DFT results

[HSE06@PBE] GaAlBN3 in P3m1, no. 156: calculated band gap = 4.2 eV
[GFN1-xTB (tight binding)] WMoS4, two-dimensional crystal, under an in-plane biaxial strain of -1.5%: mean electron mass = 0.57 electron masses
[PBEsol] Si4C3Ge in P63mc, no. 186, uniaxial strain ε = -4.5% along [0001]: mean transverse strain = 0.673 %
[PBE] β-cobalt aluminide, -1% isotropic strain within the (001) plane: density = 6.222 g/cm³, mean distance to the nearest neighbour = 2.461 Å, shortest distance from Co to its first shell of neighbours = 2.461 Å, longest distance from Co to its first shell of neighbours = 2.461 Å, strain normal to the (001) plane = 0.954 % [measured: unstrained CoAl (B2, Pm-3m): density 6.14 g/cm³ (from lattice parameters)]
[r2SCAN+rVV10] Pt2Se3Te in P-3m1, +2% biaxial strain in the (0001) plane: density of states within about 0.4 eV of the Fermi level = 0.278 states/eV per atom
[PBEsol] layered lithium vanadium disulfide: density of states within about 0.2 eV of the Fermi level = 0.445 states/eV per atom, mean Fermi velocity = 2.957 10⁵ m/s
[SevenNet-0 (machine-learned potential)] Ti3VC4 in Pm-3m: bulk modulus = 316 GPa
[HSE03] AlB7N8 in Pmm2: calculated band gap = 3.9 eV
[PBE+U] GdWVO6 in P-31c, no. 163: volume = 13 Å³ per atom
[PBEsol] omega-zirconium in P6/mmm, no. 191: density of states within about 0.2 eV of the Fermi level = 0.973 states/eV per atom, mean Fermi velocity = 3.403 10⁵ m/s, shear modulus (Hill average) = 42.69 GPa, Young's modulus (Hill average) = 112.3 GPa, elastic constant C11 = 170.9 GPa, elastic constant C12 = 80.29 GPa [measured: shear modulus 45.1 GPa (ultrasonic interferometry at 6.9-10.9 GPa), Young's modulus 118.3 GPa (ultrasonic velocities)]
[PBEsol] TaNbW2Si8 in Cmm2, no. 35, ordered Cmm2 structure with 25% unlike-atom pairs: density = 8.607 g/cm³, mean distance to the nearest neighbour = 2.630 Å, lattice constant a = 4.577 Å, lattice constant b = 7.986 Å, lattice constant c = 18.29 Å
[Stillinger-Weber (force field)] cubic gallium nitride, -2.4% isotropic strain within the (001) plane: volume = 11 Å³ per atom [measured: unstrained GaN (P63mc): volume 11.52 Å³/atom (diffraction)]
[PBE] MnO in R-3m, -1% biaxial strain in the (0001) plane: lattice constant a = 3.153 Å, lattice constant c = 7.534 Å, density = 5.449 g/cm³, mean distance to the nearest neighbour = 2.211 Å, shortest distance from Mn to its first shell of neighbours = 2.211 Å, longest distance from Mn to its first shell of neighbours = 2.211 Å [measured: unstrained MnO (NaCl type, rhombohedrally distorted, R-3m): a = 4.45 Å; unstrained MnO (cubic, Fm-3m): density 5.37 g/cm³ (298 K)]
[PET-OMat-S (machine-learned potential)] KScBiTaO6 in P4mm, no. 99: lowest optical phonon at the zone centre (negative if imaginary) = -212.4 cm⁻¹
[PET-OMat-S (machine-learned potential)] In5Al2P5Sb2 in R3m, no. 160: volume = 27 Å³ per atom
[PBE] Zr5NiPb3 in P63/mcm: energy of formation = -0.3 eV per atom
[MACE-MPA-0 (machine-learned potential)] Sr2FeNiO6 in P4/mmm, no. 123: lowest optical phonon at the zone centre (negative if imaginary) = 89.80 cm⁻¹
[PBEsol] TaVN2 in Pmm2, no. 25 (remark: doubtful: it includes the strain energy of another functional's geometry): energy of formation = -1.3 eV per atom
[PBEsol] Zr2GeSiO8 in I-4, no. 82, -3.6% axial strain along [001] at fixed cross-section: mean electron mass = 1.81 electron masses
[PBE] Si3C2 in Imm2, no. 44, under 20 GPa pressure: lattice constant a = 2.730 Å, lattice constant b = 2.750 Å, lattice constant c = 28.49 Å, density = 3.362 g/cm³, mean distance to the nearest neighbour = 1.910 Å, shortest distance from Si to its first shell of neighbours = 1.780 Å
[PW91] orthorhombic perovskite calcium hafnate, +1.5% isotropic strain within the (100) plane (remark: doubtful: it includes the strain energy of another functional's geometry): energy relative to the unstrained cell = -10.56 meV/atom
[r²SCAN] CuIn2GeO6 in P-6m2, no. 187, -2.4% isotropic strain within the (0001) plane: net moment = 0.1 μB per atom
[r²SCAN] FeCoPdNi in Pmmm, no. 47, uniaxial strain ε = -3% along [100]: net moment = 1.4 μB per atom [measured: unstrained Fe0.25Co0.25Ni0.25Pd0.25 (alloy, Fm-3m): saturation moment per atom 1.478 μB (magnetization isotherm at 50 K)]
[PBE+U] RbVWO6 in Ima2: largest spin moment on one atom = 0.000 μB
[PBEsol] PbGeSi2O8 in Pm, no. 6 (remark: doubtful: it includes the strain energy of another functional's geometry): energy of formation = -1.9 eV per atom
[PBEsol] K3Sb in P63/mmc: elastic constant C33 = 28.95 GPa, elastic constant C44 = 4.93 GPa, Poisson's ratio (Hill average) = 0.277, longitudinal speed of sound in a polycrystal = 3.054 km/s, transverse speed of sound in a polycrystal = 1.696 km/s, elastic Debye temperature = 161.9 K
[r²SCAN] Ti3MoSi4 in Pm, no. 6 (remark: doubtful: it includes the strain energy of another functional's geometry): energy of formation = -0.7 eV per atom
[GFN1-xTB (tight binding)] Nb2WSnSe8 in Imm2, no. 44 (remark: doubtful: it relaxed to a cell whose proportions differ from the given one's by over 8%): density of states within about 0.4 eV of the Fermi level = 0.749 states/eV per atom
[r²SCAN] LuSc2N3 in Immm, no. 71, uniaxial strain ε = +2.4% along [001]: volume = 12 Å³ per atom
[PBE] CdMnTe2 in Cm, +1.5% biaxial strain in the (001) plane: net moment = 0.0 μB per atom
[PBE] α-cesium chromium trichloride, FM spin arrangement: density of states within about 0.2 eV of the Fermi level = 0.635 states/eV per atom, spin polarisation near the Fermi level = 100 %, largest spin moment on one atom = 3.624 μB [measured: CsCrCl3 (phase not stated): ordered moment 3.2 μB (for Cr, neutron diffraction)]
[r²SCAN] Al2AsSb in P-4m2, no. 115: lowest optical phonon at the zone centre (negative if imaginary) = 87.66 cm⁻¹